DFT results

AgIn (P2₁/m), (1 0 0) slab, 6.5-Å-thick slab / PET-OMAD-S (machine-learned potential) / γ_surf 0.56 J/m2
MgGaAlO₄ (Cm), Zn at the Al position (Zn_Al) (6-fold site), sublattice concentration 1/8 / r2SCAN+rVV10 / total spin magnetic moment of the cell 1 Bohr magnetons / maximum site-projected spin moment 0.247 Bohr magnetons
La₆GeAs₃S₂ (P1̄), Si at the As position (Si_As) (site 2 of 2), sublattice concentration 1/9 / r2SCAN meta-GGA / DOS within ~0.4 eV of EF 0.245 states/eV per atom
Pb₃Sn₂Se₅ (R3̄m), (112̄0) slab, 6.4-Å-thick slab / HSE06 hybrid DFT / calculated smallest valence-to-conduction band gap at the same k-point 0.278 eV
HfTaS₂Se₂ (P2/m), two-dimensional (2D) nanosheet, 1-layer / r2SCAN+rVV10 / DOS within ~0.2 eV of EF 0.355 states/eV per atom
vanadium disulfide (VS₂) (Cmce), two-dimensional (2D) nanosheet, N = 2 layers / rev-vdW-DF2 / DOS within ~0.2 eV of EF 0.514 states/eV per atom / spin polarization around the Fermi energy -29.48 % / maximum site-projected spin moment 0.756 Bohr magnetons
La3ScZn4 (P4/mmm), (110) surface, 7.4 Å film / HSE06 hybrid DFT (remark: doubtful) / DOS within ~0.2 eV of EF 0.750 states/eV per atom
HfZrNb2N4 (P3m1), W substituting for Nb (site 1 of 2), 1 in 8 / r2SCAN meta-GGA / a-axis lattice constant 3.049 Å / lattice parameter c 11.09 Å / mean distance between the dopant and its 6 nearest neighbours 2.183 Å / relative variation of the volume per atom -0.482 %
RhSbSe₄ (C2/m), two-dimensional (2D) nanosheet, 1-layer / HSE06+D3 / cleaving energy 0.27 J/m2
Cu2HfSe2S (P21/m) / r2SCAN meta-GGA / harmonic mean of the directional hole effective masses 0.440 mₑ / optical transition energy (median) 3.784 eV / enthalpy of mixing ΔH_mix from the P21/m end members Cu₂HfS₃ and Cu₂HfSe₃ -6.629 meV per atom
Co₅Al₂Ga₄ (Imm2) / r2SCAN meta-GGA / V/N 12.2 Å³/atom
PtPd₂Ni₉ (P4/mmm), Zn at the Pt position (Zn_Pt), sublattice concentration 1/4 / r2SCAN meta-GGA / ΔE_sub -0.10 eV
Y₂RuNi₃Ga₄ (P4̄m2), Zn at the Ga position (Zn_Ga) (site 2 of 3), sublattice concentration 1/16 / HSE12s (remark: doubtful: the cell isn't fully relaxed) / DOS within ~0.4 eV of EF 0.413 states/eV per atom
H2MoO3Cl2 (Pmn21) / TASK / calculated largest gap near EF 2.823 eV / calculated occupied-unoccupied gap 2.823 eV
Au₂Ag (Pnma), (1 0 0) slab, 11.6-Å-thick slab / vdW-DF-C09 / DOS within ~0.2 eV of EF 0.307 states/eV per atom
In5Te2Se2S (R3m) / optB88-vdW / DOS within ~0.2 eV of EF 0.428 states/eV per atom
TiRhCu (I4mm), (1 1 0) slab, 8.9-Å-thick slab / HSE03 / calculated energy gap 0.00 eV
α-zinc phosphide (P4₂/nmc), Ti at the Zn position (Ti_Zn) (site 1 of 3), sublattice concentration 1/24 / vdW-DF-cx / calculated occupied-unoccupied gap 0.000 eV
Ti₂Nb₃N₅ (C2/m), (0 1 0) slab, 6.5-Å-thick slab / BLYP (remark: doubtful: it includes the strain energy of another functional's geometry) / γ_surf 0.98 J/m2
La₅Ir₂O₁₂ (C2/m), neutral La monovacancy (V_La) (site 3 of 3), periodic cell with 38 atoms / HSE06 hybrid DFT / DOS within ~0.4 eV of EF 0.203 states/eV per atom
Pt₂ZnGa₂, (100) thin film, ca. 14 Å thick, in the ordered crystal's own setting, outermost Ga sites occupied by Sn / r2SCAN meta-GGA / WF 4.74 eV
Zr₂NiCu₃Si₄ (P4̄m2), Pd at the Cu position (Pd_Cu) (site 1 of 3), sublattice concentration 1/12 / r2SCAN meta-GGA / DOS within ~0.4 eV of EF 0.268 states/eV per atom
Zr2TiNi9 (P4/mmm) / BLYP (remark: doubtful: the average over energy may be far from the value at the Fermi level itself, and can even change the other way) / DOS within ~0.4 eV of EF 0.967 states/eV per atom
NbWSe4 (Pmma) / r2SCAN+D3(BJ) / V/N 21.2 Å³/atom
ordered Hg₀.₂₅Zn₀.₇₅S (P3m1) / HSE06 hybrid DFT / calculated energy gap 1.88 eV
Co2Pt2NiAl5 (Amm2) / HSE06 hybrid DFT / formation enthalpy -0.82 eV atom⁻¹
ZrAuGa (Pnma), (110) surface, 5.2 Å film / r2SCAN meta-GGA / average nearest-neighbor distance 2.613 Å / slab thickness d between the centres of the outermost atoms 4.011 Å / minimum nearest-neighbour distance 2.502 Å
potassium ferrite (KFeO₂) (I4̄2d) / PBEsol+SOC / maximum site-projected spin moment 3.448 Bohr magnetons / highest atom-resolved orbital moment mL in absolute value 0.019 Bohr magnetons [lab value: KFeO2 (Pbca): ordered moment = 3.91 μB (for Fe, neutron powder diffraction)]
Co₂CuSn₄ (R3̄m), (101̄1) slab, 10.5-Å-thick slab / r2SCAN+rVV10 / γ_surf 1.28 J/m2
Ti₄Al₃, (0001) thin film, approximately 11 Å thick, with Si on the outermost Al sites / r2SCAN meta-GGA (remark: doubtful) / total magnetic moment per atom 0.27 μB/atom
ordered Cd₀.₆Hg₀.₄Te (Cm), S at the Te position (S_Te) (next to 4 Cd), sublattice concentration 1/15 / GW (G0W0@r2SCAN) / calculated largest gap near EF 0.545 eV / calculated occupied-unoccupied gap 0.545 eV
ordered MoSSe₀.₅Te₀.₅ (Pm), two-dimensional (2D) nanosheet, N = 2 layers / rVV10 (remark: doubtful) / valence band maximum below the vacuum level 4.61 eV